Calculated properties

Q: What does r2SCAN give for BaCaZnBi2 in Cmc21?
A: The hole mass (harmonic mean over directions) is 0.193 m_e.

Task: estimate the HSE06 result for monoclinic In₃AlGaP₂As₃ in Pm (-2.4% uniaxial deformation along [001]).
Answer: calculated smallest direct gap 1.133 eV, energy relative to the unstrained cell 5.273 meV/atom and uniaxial stress, positive in tension -2.858 GPa

Task: estimate the HISS result for monoclinic MoAu₅ in P2/m.
Answer: calculated band gap 0.00 eV

Q: What does r2SCAN give for cubic Sr₂ScAuO₆ in Fm3̄m (at 3 gigapascals) (remark: doubtful)?
A: The hole mass (harmonic mean over directions) is 2.257 m_e.

Q: What does PBEsol+D3 give for triclinic Li₂BeSiTe₄ in P1 ((001) biaxial strain, ε = +4.5%) (remark: doubtful)?
A: The hole mass (harmonic mean over directions) is 0.646 m_e.

Task: estimate the SOGGA result for Au2CdGeSe3Te in Cm.
Answer: volume 25.9 Å³ per atom

Q: What does LDA give for tetragonal SrMoFeP₂ in I4̄m2 (remark: doubtful: it relaxed to a cell whose proportions differ from the given one's by over 8%)?
A: The density of states within about 0.2 eV of the Fermi level is 0.802 states/eV per atom, the spin polarisation near the Fermi level is -25.84 % and the largest spin moment on one atom is 1.403 μB.

Q: What does HSE06 give for Eu2MgZnAl6 in C222 (-1.5% biaxial strain in the (100) plane)?
A: The net magnetic moment is 1.41 μB per atom.

Q: What does MACE-MPA-0 (machine-learned potential) give for NbTiN in P4/nmm?
A: The elastic constant C44 is 83.19 GPa, the Poisson's ratio (Hill average) is 0.293, the longitudinal speed of sound in a polycrystal is 7.070 km/s, the transverse speed of sound in a polycrystal is 3.824 km/s and the elastic Debye temperature is 542.3 K.

Q: What does MACE-MPA-0 (machine-learned potential) give for Ge4STe3 in R3m?
A: The volume is 26.7 Å³ per atom.

Task: estimate the vdW-DF-cx result for monoclinic Ba₂Bi₂O₇ in C2/m.
Answer: mean electron effective mass 0.57 electron masses

Q: What does HISS give for monoclinic C₈H₇NSe₂ in P2₁?
A: The calculated smallest direct gap is 2.324 eV.

Q: What does LDA give for tetragonal ZnHgSi₂P₄ in I4̄?
A: The calculated smallest direct gap is 1.538 eV.

Q: What does PBEsol give for rosiaite-type lead metaantimonate?
A: The volume is 14.7 Å³ per atom.
Measurements on PbSb2O6 (P-31m) find a volume of 14.49 Å³/atom (diffraction).

Task: estimate the evGW0@r2SCAN result for rhombohedral MgAl₁₀O₁₆ in R3m (-1.6% uniaxial deformation along [11̄00]).
Answer: calculated band gap 7.97 eV

Task: estimate the HSE06+D3 result for orthorhombic carbon tetrafluoride in Cmc2₁.
Answer: density 2.114 g/cm³, mean distance to the nearest neighbour 1.325 Å, lattice constant a 7.540 Å, lattice constant b 7.891 Å, lattice constant c 4.646 Å and mean distance from the F site to its first shell of neighbours 1.326 Å

Task: estimate the r2SCAN result for NaSbO2 in C2/c.
Answer: mean electron effective mass 0.39 electron masses

Q: What does LDA give for trigonal Hf₃SnS₅Se₃ in P3m1?
A: The hole mass (harmonic mean over directions) is 0.545 m_e.

Q: What does HISS give for trigonal MoMnGaC in P3̄m1?
A: The calculated band gap is 0.00 eV.

Task: estimate the PBEsol result for orthorhombic Rb₂PbS₂ in Ibam.
Answer: formation energy -0.83 eV per atom

Q: What does GAM give for ZnPd2In in P4/mmm?
A: The volume is 16.7 Å³ per atom.

Q: What does PBEsol+DMFT give for tetragonal ZnV₂O₄ ((100) biaxial strain, ε = +1%)?
A: The largest lasting moment of a d shell in the paramagnet is 1.911 μB and the largest instantaneous moment of a d shell is 2.138 μB.

Task: estimate the LDA result for Sc5Sb4Se in I4/m (+0.75% uniaxial strain along [100]).
Answer: calculated band gap 0.00 eV

Q: What does HSE06 give for trigonal SrRhO₆Br in P312 (fixed SrRhO₆I cell) (remark: doubtful: two programs disagree under PBEsol)?
A: The mean distance to the nearest neighbour is 1.932 Å and the mean distance from the Br site to its 6 nearest neighbours is 1.828 Å.

Task: estimate the PBEsol result for hexagonal Lu₃O in P6₃/mcm.
Answer: bulk modulus 76 GPa

Task: estimate the MACE-MPA-0 (machine-learned potential) result for Cu3Ag6In2 in C2/m.
Answer: lowest optical phonon at the zone centre (negative if imaginary) 40.08 cm⁻¹

Q: What does MACE-MPA-0 (machine-learned potential) give for tetragonal FeIr₂Al₃ in P4/mmm?
A: The formation energy is -0.77 eV per atom.

Task: estimate the PBEsol result for rhombohedral K₅H₄Cl in R3̄m.
Answer: onset of strong absorption (10 per μm) 3.542 eV, reflectance at 589 nm 7.902 %, refractive index at 589 nm 1.782, extinction coefficient at 589 nm 0.000, refractive index at 193 nm 1.310 and extinction coefficient at 193 nm 0.371

Task: estimate the SCAN+rVV10 result for tetragonal CuTlSeS in P4̄ (remark: doubtful: it includes the strain energy of another functional's geometry).
Answer: formation energy -0.27 eV per atom

Task: estimate the PBEsol result for rhombohedral Co₄ZnGa₃ in R3̄m.
Answer: calculated band gap 0.00 eV

Task: estimate the HSE06 result for Ti3Cr2C2N3 in I4mm (on the lattice of Zr3Cr2C2N3).
Answer: calculated band gap 0.00 eV

Q: What does r2SCAN give for cubic V₆CrGe in Pm3̄ (at 9 gigapascals)?
A: The density of states within about 0.2 eV of the Fermi level is 0.735 states/eV per atom.